Simulation summary

r2SCAN+U, scaled to measurement gives SrZnO2 (Pnma, No. 62) (ion: Mn2+) an energy of Mn²⁺'s emission from r2SCAN+U of 2.20 eV. r2SCAN+rVV10 predicts that Ca2P2Se6 (P21/c, No. 14) has a volume of 25 Å³/atom. Experimentally, Ca2P2Se6 (P21/c) has a volume of 24.90 Å³/atom (diffraction). r2SCAN+rVV10 gives the LiAs4O6I (0001) surface (P6/mmm, No. 191) an ionization potential of 6.1 eV. r2SCAN meta-GGA gives delafossite AgAlO2 (R-3m, No. 166) an electronic permittivity by r2SCAN of 5.32. DFT (PBEsol) predicts that cerium-doped {Lu12}[Al7Sc1](Ga8Al4)O48 garnet has a lattice constant of the host of 11.969 Å. VASP (PBEsol) gives a crystal of SnSe grown at anion share 0.3 and a temperature of 625 °C, with sodium doping of 10^19.6 per cm³ a log10 of the holes per cm³ of 19.66, an acceptor level of 0.00147 eV, a log10 of the compensating charge per cm³ of 15.92 and a supersaturation of -0.365 eV. r2SCAN meta-GGA gives the hcp Ag (10-11) surface (P63/mmc, No. 194) a work function of 4.2 eV. Experimentally, Ag (phase not stated) has a work function of 4.3 eV (in vacuum). r2SCAN meta-GGA gives Ti6Nb4Al3Sn3 (P-62m) a formation energy of -0.3 eV/atom. r2SCAN meta-GGA predicts that BaPd2Ga2 (I4/mmm) has a surface energy of the lowest termination of the easiest face of 0.41 J/m² and a work function of the lowest termination of the easiest face of 2.02 eV. r2SCAN+rVV10 gives the Cd2SbCl7 (10-17) surface (R-3m, No. 166) a surface energy of 0.1 J/m2. DFT (PBEsol) gives Mg4Rh7P6 (Im-3m) a magnetic moment of 0.0 μB/atom. DFT (PBE) gives ZrAgHg2 (P4/mmm, No. 123) a magnetic moment of 0.0 μB/atom. r2SCAN meta-GGA gives the HfZr2 (001) surface (Cmcm, No. 63) a work function of 4.3 eV. HSE06 configuration-coordinate curves (equal parabolas), with PBE+U band edges corrected to HSE06 predicts that Hg incorporated into Al8Ga22In6N36 has a barrier to hole capture of 0.433 eV. r2SCAN meta-GGA gives K2CdF4 (Pbam, No. 55) a magnetic moment of 0.0 μB/atom. r2SCAN meta-GGA predicts that RbAcMo2O8 (I-4m2, No. 119) has a density of 4.77 g/cm³, an energy above competing phases of 53 meV/atom and a cohesive energy of 5.77 eV/atom. r2SCAN meta-GGA predicts that Y2GaSbO7 (Imma, No. 74) has a formation energy of -2.8 eV/atom. r2SCAN meta-GGA gives In(HCO2)2(OH) (I-42d, No. 122) a volume of 11 Å³/atom. As measured, it has a volume of 10.66 Å³/atom (298 K, diffraction). r2SCAN meta-GGA predicts that the Li2Ca2Ta3O10 (103) surface (I4/mmm, No. 139) has a surface energy of 1.0 J/m2. HSE06 hybrid DFT predicts that BaSrScAlPo5 (Cmc21, No. 36) has a computed band gap of 1.4 eV. PBEsol with the dimer method predicts that knock-on displacement of Tl in GaSb at a strain of −1.2% has a barrier against return of 0.748 eV. r2SCAN+rVV10 predicts that 2H-CdI2 has a density of 5.65 g/cm³, an energy above competing phases of -80 meV/atom and a cohesive energy of 2.12 eV/atom. When CdI2 (P-3m1) is measured, the density is 5.67 g/cm³ (α (C6)) and the cohesive energy is 126 kcal/mol (CdI2 type). band alignment in G0W0 (on r2SCAN's bands) gives the GaSbO4 (100) surface (I41md, No. 109) an ionisation energy by G0W0 at the most stable face of 9.59 eV and an electron affinity by G0W0 of 6.08 eV. r2SCAN meta-GGA gives the AgAlTi2O6 (0001) surface (R-3, No. 148) an ionization potential of 4.8 eV. PET-MAD predicts that the TmCuAs2 (114) surface (I4/mmm, No. 139) has an adsorption energy of whole H2 by a learned potential, which relaxed the structures of -0.16 eV. r2SCAN+rVV10 predicts that the antiperovskite Ba3SnO (110) surface has a surface energy of 0.7 J/m2. r2SCAN meta-GGA predicts that Rb2Cu9S6 (P2, No. 3) has a magnetic moment of 0.0 μB/atom. r2SCAN+rVV10 gives the ZrRhZn (001) surface (Cmcm, No. 63) a surface energy of 2.0 J/m2. Our DFT code (r2SCAN) predicts that a cubic GaN crystal with 10^16.5 magnesium atoms per cubic centimeter, grown at 1400 °C and anion share 1 in a hydrogen ambient of 10^−1 bar and subsequently heat-treated at 800 °C (remark: hydrogen from H2 or its compound with the anion, whichever gives it the lower chemical potential) has a Fermi level at 300 K of 0.211 eV. RPBE predicts that the LaNiC2 (111) surface (Amm2, No. 38) (remark: on the Ni side of (111), nearest to C and Ni) has a barrier to splitting gaseous N2 in RPBE of 1.55 eV, a barrier to splitting adsorbed N2 in RPBE of 2.14 eV, a transition-state energy for splitting N2 in RPBE of 1.55 eV and an energy of N2's fragments side by side in RPBE of -0.25 eV. DFT (PBE) gives BaIrSi3 (I4mm, No. 107) a formation energy of -0.5 eV/atom. VASP (HSE06 single points, Freysoldt) gives threefold vacancy beside Sn in polar HfO2 at Δμ(O) = −2 eV an optical depth of the first electron of 4.88 eV and a binding energy of 0.129 eV.